DFT results

- orthorhombic Ag3As2O7 [Pnma], (011) facet, slab: large: RPBE (remark: relaxed again to an a axis 21% longer than its try's) ΔE_OH* (RPBE) 1.48 eV, ΔE_OOH* (RPBE) 4.36 eV, E_ads(OH) − E_ads(OOH) (RPBE) -2.89 eV
- trigonal Zn4GeTe5 [P3m1]: HSE computed direct gap Eg^dir 1.64 eV
- hexagonal Pb2Sc14N10S3 [P-6m2]: r²SCAN crystallographic density Dx 5.21 g/cm3, E_compound − E_competing phases 40 meV per atom, cohesive energy (E_coh) 6.04 eV atom⁻¹, density of states at the Fermi energy 0.17 per eV per atom
- rhombohedral InAlSbAs [R3m], (11-20) facet: r²SCAN+rVV10 IP 5.15 eV
- cubic Dy5Lu3Ru2Sn2 [F-43m]: r²SCAN mean formation energy of a set of vacancies 1.76 eV
- tetragonal Rb4LiSc2CuP4 [P-42m]: HSE computed direct gap Eg^dir 2.30 eV, computed band gap in the presence of spin-orbit coupling 2.06 eV
- Ba35GdGe15AsO4 [Pm]: r²SCAN crystallographic density Dx 5.11 g/cm3, E_compound − E_competing phases 54 meV per atom, cohesive energy (E_coh) 3.58 eV atom⁻¹, density of states at the Fermi energy 0.13 per eV per atom
- tetragonal PdSn2 [P4/mbm]: r²SCAN E_f -0.34 eV atom⁻¹ [experiment: PdSn2 (I41/acd): formation enthalpy = -150 kJ/mol (at 300 K, by direct drop calorimetry)]
- cubic K6W2O9 [Fm-3m]: r²SCAN E_f -2.10 eV atom⁻¹
- tetragonal Sr2Pb2TeSe3 [I4/mmm]: r²SCAN+rVV10 modulus of elasticity in shear 27 GPa, Young's modulus (Y) 67 GPa
- orthorhombic Zr2W3Re [Pmma], (011) facet: r²SCAN electron work function 2.93 eV
- L21 Co2TaAl: r²SCAN computed band gap Eg 0.00 eV
- triclinic Ca16La7BeSb8O48 [P1]: r²SCANh (remark: the magnetic order is undecided) largest local moment 0.22 μ_B
- tetragonal CaThN2 [I41/amd], neutral nitrogen vacancy (V_N): r²SCAN vacancy-induced Δμ_tot 0.00 μ_B
- Si2Se3 [R-3]: HSE computed direct gap Eg^dir 3.15 eV
- orthorhombic Mg7NiMo16O32 [Cmm2]: r²SCAN+U (remark: the magnetic order is undecided) total magnetic moment per atom 0.00 μ_B/atom
- SnMo6Se8 [R-3]: r²SCAN modulus of elasticity in shear 23 GPa, Young's modulus (Y) 62 GPa
- K24Ir8O33 [Cmm2]: r²SCAN first-step weight loss due to O2 release 0.5 %
- monoclinic BiNb2SbO8 [P21]: r²SCAN modulus of elasticity in shear 42 GPa, Young's modulus (Y) 106 GPa
- cubic Lu2RuAl [Fm-3m]: r²SCAN crystallographic density Dx 10.02 g/cm3, cohesive energy (E_coh) 5.09 eV atom⁻¹, density of states at the Fermi energy 0.496 per eV per atom
- tetragonal NaYNiGa3 [I-4m2]: r²SCAN crystallographic density Dx 5.22 g/cm3, cohesive energy (E_coh) 3.51 eV atom⁻¹, density of states at the Fermi energy 0.552 per eV per atom
- ScB3C3 [R-3c]: r²SCAN crystallographic density Dx 2.62 g/cm3, E_compound − E_competing phases 89 meV per atom, cohesive energy (E_coh) 6.81 eV atom⁻¹, density of states at the Fermi energy 0.09 per eV per atom
- MgBe2S3 [Cc]: HSE computed band gap Eg 4.11 eV
- tetragonal BaLa2Co2ThO8 [P4/mmm], (001) facet: r²SCAN surface energy σ 0.91 J/m^2
- monoclinic Cs23AlTh12Se36 [Cm]: HSE computed band gap in the presence of spin-orbit coupling 1.68 eV, crystallographic density Dx 5.24 g/cm3, E_compound − E_competing phases 16 meV per atom
- cubic CaPd2Ga [Fm-3m]: r²SCAN total magnetic moment per atom 0.00 μ_B/atom
- CdZn4Te5 [R3m]: HSE computed band gap Eg 1.90 eV
- monoclinic CsNaAl2Te2S2 [C2/m]: r²SCAN+rVV10 crystallographic density Dx 3.56 g/cm3, E_compound − E_competing phases 74 meV per atom, cohesive energy (E_coh) 3.71 eV atom⁻¹
- orthorhombic GaAl2As3 [Pbca]: r²SCAN+rVV10 cell volume per atom 23.8 A^3/atom
- orthorhombic BaAg2GeS4 [I222]: r²SCAN E_f -0.94 eV atom⁻¹
- orthorhombic NaBaLaWO6 [Pnnn]: derived from HSE06, and from the study of self-trapping (r²SCAN, with the carrier's self-interaction removed), with any spin-orbit correction computed self-trapped electron level above the VBM (any SOC correction included in the gap) 2.98 eV
- triclinic Zn6In5GaAs6Te6 [P1], (-211) facet: r²SCAN+rVV10 surface energy σ 0.55 J/m^2